First-principles data

DFT (PBEsol) predicts that alpha-Si3N4 (space group P31c) has a ΔEf of -1.22 eV atom⁻¹. Experimentally, Si3N4 (P31c) has a formation enthalpy of -828.7 kJ/mol, or -1.227 eV/atom (powder, 298.15 K, fluorine combustion calorimetry). hybrid DFT (HSE06) predicts that Rh2NiZn4 (space group I4/mmm) has a mean density of states in a window of roughly ±0.2 eV centred on EF of 0.130 states/eV per atom. DFT (r2SCAN) gives LaGa2Sb (space group P4/mmm) a mean density of states in a window of roughly ±0.2 eV centred on EF of 0.395 states/eV per atom. DFT (r2SCAN) gives ordered Sc0.375In0.375Ga0.25N (space group P2/m) an average electron effective mass of 0.22 m0. PET-OMAD-S (machine-learned potential) gives ZrTaVSi6 (space group P2) a wavenumber of the lowest-lying optical phonon at the Brillouin zone centre (negative if imaginary) of 121.6 1/cm. hybrid DFT (HSE06) gives Ti2Au (space group I4/mmm) a ΔEf of -0.36 eV atom⁻¹. hybrid DFT (HSE06) gives BaRh3Al2 (space group P6/mmm) (lattice fixed to that of BaRh3Sn2) a calculated band gap Eg of 0.00 eV. DFT (PBEsol) gives ordered KAuSe0.5S0.5 (space group Pmc21) a bulk modulus of 12 GPa. DFT (r2SCAN) predicts that AgCu (space group P63/mmc) has a ΔEf of 0.36 eV atom⁻¹. SCAN0 gives InGaAlAs3 (space group P3m1) (+1.5% uniaxial strain along [0001]) a calculated lowest direct bandgap of 1.719 eV. DFT (PBEsol) gives PdAuCu (space group I4mm) a Debye temperature from elastic constants of 243.3 K. LAK gives Ba2CaSi6 (space group R-3) a mean density of states in a window of roughly ±0.4 eV centred on EF of 0.164 states/eV per atom. DFT (PBEsol) gives MoIr5 (space group Cmmm) (at 16 gigapascals) a mean density of states in a window of roughly ±0.2 eV centred on EF of 0.697 states/eV per atom. DFT (r2SCAN) gives Rb2CdZnP2 (space group P-6m2) a κl,avg (300 K) of 1.390 W m-1 K-1, a phonon thermal conductivity κph in the plane normal to c at 300 K of 1.755 W m-1 K-1, a c-axis phonon thermal conductivity κph at T = 300 K of 0.660 W m-1 K-1 and an average κL at 300 K (isotopically pure) of 1.400 W m-1 K-1. DFT (r2SCAN) gives In8Bi7P (space group F-43m) a ΔEf of -0.08 eV atom⁻¹. non-SCC DFTB (tight binding) gives Si5C3 (space group I-42m) (uniaxial strain ∥ [001]: +3%, transverse dimensions constant) a strain energy Es of 6.391 meV per atom and a uniaxial stress (tension positive) of 4.439 GPa. DFT (PBEsol) gives SnPbGe2 (space group Pmc21) ((001) in-plane biaxial strain of +1.6%, no out-of-plane cell relaxation) a wavenumber of the lowest-lying optical phonon at the Brillouin zone centre (negative if imaginary) of 26.26 1/cm. DFT (r2SCAN) predicts that HfWTi2Si4 (space group Pmm2) has a ΔEf of -0.31 eV atom⁻¹. DFT (PBEsol) gives SrAuZnGa2 (space group I-4m2) a ΔEf of -0.48 eV atom⁻¹. DFT (PBEsol) gives YSc3O8 (space group Cm) (remark: without LO-TO splitting) a highest phonon wavenumber at q = 0 (without LO–TO splitting) of 931 1/cm. DFT (r2SCAN) gives AuMgCuZn (space group F-43m) (lattice fixed to that of AuAgCuZn) a mean density of states in a window of roughly ±0.2 eV centred on EF of 0.249 states/eV per atom, a ⟨vF⟩ of 13.19 10⁵ m/s, a direction-averaged Drude plasma frequency of 8.794 eV and a direction-averaged ρλ of 8.495 10⁻¹⁶ Ω m². optB88-vdW predicts that RhPt2Sn (space group P4/mmm) has an average volume per atom of 16.3 A^3/atom. DFT (r2SCAN) gives CsLi2Cl3 (space group P-4m2) a highest zone-center phonon frequency of the computed cell of 397.8 1/cm. DFT (PBEsol) gives NaDyS2 (space group R-3m) (-2% (11-20) biaxial strain) a wavenumber of the lowest-lying optical phonon at the Brillouin zone centre (negative if imaginary) of 127.6 1/cm. DFT (PBEsol) gives La6Sb3Se2S (space group C2/m) a mean density of states in a window of roughly ±0.4 eV centred on EF of 0.458 states/eV per atom, a G_Hill of 35.26 GPa, an E_VRH of 89.87 GPa, a highest zone-center phonon frequency of the computed cell of 199.1 1/cm, a ΔH_mix relative to La2SbSe (P4/mmm) and La2SbS (P4/mmm) of -1.111 meV per atom and a ν (Hill average) of 0.274. rVV10 gives magnesium telluride (MgTe) (space group C2/m) a calculated band gap Eg of 1.79 eV. In the lab, MgTe (F-43m) shows a band gap of 3.67 eV (2 K). HISS predicts that AuCu5 (space group P-62m) has a calculated band gap Eg of 0.00 eV. DFT (r2SCAN) predicts that ZnCN2 (space group C2/m) has a static εr of 16.2. rVV10 predicts that ScClIBr (space group C2) has a ΔEf of -1.99 eV atom⁻¹. DFT (PBEsol) predicts that Ba2AgCuTe2F2 (space group P-4m2) (at 1 gigapascals) has a calculated band gap Eg of 1.27 eV. vdW-DF-cx gives MnRh2Al3 (space group P4/mmm) a net magnetization of 0.36 μB/atom. DFT (PBEsol) predicts that SrMoF6 (space group I4/m) (-2% [110] uniaxial strain) has a net magnetization of 0.25 μB/atom.